TiHfN (#31) was studied in r2SCAN meta-GGA, where its longitudinal speed of sound in a polycrystal equals 6.093 km/s, its transverse speed of sound in a polycrystal equals 3.483 km/s and its elastic Debye temperature equals 480.0 K.
Within PET-MAD-S 1.6 (machine-learned potential), Mo$_2$TiNb (#225) is found to have a longitudinal speed of sound in a polycrystal of 4.899 km/s, a transverse speed of sound in a polycrystal of 2.165 km/s and an elastic Debye temperature of 285.7 K.
rock-salt PbSe (Fm-3m) was studied in GFN1-xTB (tight binding), where its longitudinal speed of sound in a polycrystal equals 4.208 km/s, its transverse speed of sound in a polycrystal equals 2.309 km/s and its elastic Debye temperature equals 258.8 K. Measurements on PbSe (Fm-3m) find a longitudinal speed of sound of 3200 m/s (300 K, ultrasonic pulse-echo), a transverse speed of sound of 1750 m/s (300 K, ultrasonic pulse-echo) and a Debye temperature of 156 K (0 K).
Within PET-OMAD-S (machine-learned potential), L12 Rh$_3$Nb is found to have a longitudinal speed of sound in a polycrystal of 6.143 km/s, a transverse speed of sound in a polycrystal of 3.520 km/s and an elastic Debye temperature of 480.9 K.
Within MACE-MPA-0 (machine-learned potential), face-centered cubic iridium is found to have a longitudinal speed of sound in a polycrystal of 5.808 km/s, a transverse speed of sound in a polycrystal of 3.199 km/s and an elastic Debye temperature of 436.9 K. When it is measured, the longitudinal speed of sound is 5.444 km/s (298 K, quasi-isotropic), the transverse speed of sound is 3050 m/s (fcc) and the Debye temperature is 420 K (low-temperature value).
Within DFT (PBEsol), rock-salt yttrium mononitride (#225) is found to have a longitudinal speed of sound in a polycrystal of 7.576 km/s, a transverse speed of sound in a polycrystal of 4.645 km/s and an elastic Debye temperature of 628.8 K.
L12 SnPd$_3$ was studied in rev-vdW-DF2, where its longitudinal speed of sound in a polycrystal equals 4.515 km/s, its transverse speed of sound in a polycrystal equals 2.256 km/s and its elastic Debye temperature equals 295.3 K.
Within PET-OMAD-S (machine-learned potential), AuBe (#221) is found to have a longitudinal speed of sound in a polycrystal of 3.993 km/s, a transverse speed of sound in a polycrystal of 1.873 km/s and an elastic Debye temperature of 269.9 K. In experiments on AuBe (B20 (FeSi type), P213), the Debye temperature is 295 K (calorimetric, low-temperature heat capacity).
PtCu3 (Pm-3m) (at 4.5 GPa) was studied in DFT (PBEsol), where its longitudinal speed of sound in a polycrystal equals 4.831 km/s, its transverse speed of sound in a polycrystal equals 2.254 km/s and its elastic Debye temperature equals 329.3 K.
RuOsAl2 (P4/mmm) was studied in DFT (PBEsol), where its longitudinal speed of sound in a polycrystal equals 6.090 km/s, its transverse speed of sound in a polycrystal equals 3.352 km/s and its elastic Debye temperature equals 469.2 K.
Within DFT (PBEsol), Nb$_3$Sb (#223) is found to have a longitudinal speed of sound in a polycrystal of 5.769 km/s, a transverse speed of sound in a polycrystal of 3.115 km/s and an elastic Debye temperature of 395.4 K. Measurements on it find a Debye temperature of 345 K (by calorimetry).
Within PET-OMAD-S (machine-learned potential), BiCoZr (#216) is found to have a longitudinal speed of sound in a polycrystal of 4.519 km/s, a transverse speed of sound in a polycrystal of 2.530 km/s and an elastic Debye temperature of 312.7 K. In the lab, it shows a longitudinal speed of sound of 4.613 km/s (polycrystal, 295 K, ultrasonic speeds of sound), a transverse speed of sound of 2.558 km/s (polycrystal, 295 K, ultrasonic speeds of sound) and a Debye temperature of 314 K (polycrystal, 295 K, from elastic constants, ultrasonic speeds of sound).
Ga$_3$BP$_4$ (#215) was studied in PET-OMAD-S (machine-learned potential), where its longitudinal speed of sound in a polycrystal equals 6.418 km/s, its transverse speed of sound in a polycrystal equals 3.615 km/s and its elastic Debye temperature equals 460.1 K.
Within PET-OMAD-S (machine-learned potential), α-caesium chloride (3 GPa) is found to have a longitudinal speed of sound in a polycrystal of 3.457 km/s, a transverse speed of sound in a polycrystal of 1.930 km/s and an elastic Debye temperature of 206.5 K. As measured, CsCl (CsCl structure, Pm-3m) at ambient pressure has a longitudinal speed of sound of 2.839 km/s (polycrystal, derived from elastic constants and density, VRH average) and a Debye temperature of 159 K (298 K, from elastic constants, from room-temperature elastic constants). As measured, CsCl (CsCl type, Pm-3m) at ambient pressure has a transverse speed of sound of 1.576 km/s (293 K, Hill average from single-crystal constants, ultrasonic pulse).
Within PET-OMAD-S (machine-learned potential), half-Heusler PtLuSb (#216) is found to have a longitudinal speed of sound in a polycrystal of 3.706 km/s, a transverse speed of sound in a polycrystal of 2.003 km/s and an elastic Debye temperature of 235.9 K.
Within PET-OMAD-S (machine-learned potential), chromium metal (Cr) (#229) (8 GPa) is found to have a longitudinal speed of sound in a polycrystal of 7.253 km/s, a transverse speed of sound in a polycrystal of 3.592 km/s and an elastic Debye temperature of 543.6 K. Measurements on Cr (Im-3m) at ambient pressure find a longitudinal speed of sound of 6608 m/s (293 K), a transverse speed of sound of 3860 m/s and a Debye temperature of 630 K (calorimetric, low-temperature limit).
Within DFT (PBEsol), ordered Ta$_{0.5}$Nb$_{0.5}$ (#221) is found to have a longitudinal speed of sound in a polycrystal of 4.517 km/s, a transverse speed of sound in a polycrystal of 1.986 km/s and an elastic Debye temperature of 256.8 K. In experiments on Ta0.5Nb0.5 (alloy, Im-3m), the Debye temperature is 261 K.
Within DFT (PBEsol), zinc-blende gallium(III) arsenide (-2.4% strain applied along the [110] axis) is found to have a longitudinal speed of sound in a polycrystal of 4.957 km/s, a transverse speed of sound in a polycrystal of 2.843 km/s and an elastic Debye temperature of 333.6 K. Experiment gives unstrained GaAs (F-43m) a longitudinal speed of sound of 5.12 km/s, a transverse speed of sound of 3.35 km/s (single crystal, 300 K, piezoelectrically active shear mode) and a Debye temperature of 363 K (single crystal, 300 K, calorimetric).
ordered Ta$_{0.75}$Nb$_{0.25}$ (#225) was studied in DFT (PBEsol), where its longitudinal speed of sound in a polycrystal equals 4.380 km/s, its transverse speed of sound in a polycrystal equals 2.048 km/s and its elastic Debye temperature equals 263.8 K. In experiments on Ta0.75Nb0.25 (alloy, Im-3m), the Debye temperature is 260 K.
AlIn$_2$N$_3$ (#164) (+1.2% strain applied along the [0001] axis) was studied in DFT (PBEsol), where its longitudinal speed of sound in a polycrystal equals 6.870 km/s, its transverse speed of sound in a polycrystal equals 3.952 km/s and its elastic Debye temperature equals 583.4 K.
Within PET-OMat-S (machine-learned potential), Li$_2$NaAs (#225) is found to have a longitudinal speed of sound in a polycrystal of 4.846 km/s, a transverse speed of sound in a polycrystal of 2.937 km/s and an elastic Debye temperature of 378.4 K.
ordered Sc$_{0.5}$Al$_{0.5}$N (#160) (-1.6% strain applied along the [1$\bar{1}$00] axis) was studied in DFT (PBEsol), where its longitudinal speed of sound in a polycrystal equals 8.431 km/s, its transverse speed of sound in a polycrystal equals 3.959 km/s and its elastic Debye temperature equals 575.6 K.
cubic trilithium antimonide (-1.6% strain applied along the [110] axis) was studied in DFT (PBEsol), where its longitudinal speed of sound in a polycrystal equals 4.564 km/s, its transverse speed of sound in a polycrystal equals 2.851 km/s and its elastic Debye temperature equals 364.2 K.
Within PET-OMAD-S (machine-learned potential), LuAuSn (F-43m) is found to have a longitudinal speed of sound in a polycrystal of 3.513 km/s, a transverse speed of sound in a polycrystal of 1.824 km/s and an elastic Debye temperature of 211.8 K.